C4H16Cl4FeN2 [P21/c], at 1.5 GPa / r2SCAN+D3(BJ) / volume per atom 10 Å³/atom [measured: C4H16Cl4FeN2 (P21/c) at ambient pressure: volume = 11.92 Å³/atom (173 K, diffraction)]
In5Ga3P8 [No. 12] / HSE / calculated energy gap 0.0 eV
Cs3Li3As2 [No. 166] / MACE-MPA-0 (machine-learned potential) / formation energy -0.5 eV atom⁻¹
Ga5AlN3As3 [P3m1] / PET-OMAD-S (machine-learned potential) / formation energy -0.3 eV atom⁻¹
Zn5S3Se2 [No. 8] / LDA / directional harmonic mean hole mass ⟨1/mh*⟩⁻¹ 0.288 m0
Cd3Zn2Te5 [No. 119] / r²SCAN / directional harmonic mean hole mass ⟨1/mh*⟩⁻¹ 0.219 m0
AlGaSe2 [No. 8] / HSE06+D3 / calculated energy gap 2.1 eV
Pb2SnSTe2 [No. 139] / r2SCAN50 / calculated energy gap 2.2 eV
KZnBi [No. 129] / optB88-vdW / calculated energy gap 0.0 eV
Sr2Zn3Ga4Pb [No. 115] / AM05 / electronic density of states near the Fermi level (within about 0.2 eV) 0.339 states/eV per atom
Sc2ZrCo3 [P4/mmm] / MACE-MPA-0 (machine-learned potential) / formation energy -0.3 eV atom⁻¹
Bi2Sb4O8BrCl [I4/mmm] / r²SCAN / Debye temperature from elastic constants 299.7 K
HfSSe [No. 186], in the ReSSe lattice / r2SCAN+rVV10 / electronic density of states near the Fermi level (within about 0.2 eV) 0.702 states/eV per atom
Hf3Sb4 [I4/mmm] / GGA-PBEsol / electronic density of states near the Fermi level (within about 0.2 eV) 0.523 states/eV per atom
Ti3Cu [No. 221], -0.5% isotropic strain within the (110) plane / SevenNet-0 (machine-learned potential) / strain energy 0.301 meV per atom / average in-plane stress (tensile positive) -0.612 GPa
SrRu2Sn2 [I4/mmm] / MACE-MPA-0 (machine-learned potential) / frequency of the lowest Γ-point optical mode (negative values denote imaginary frequencies) 67.26 cm^-1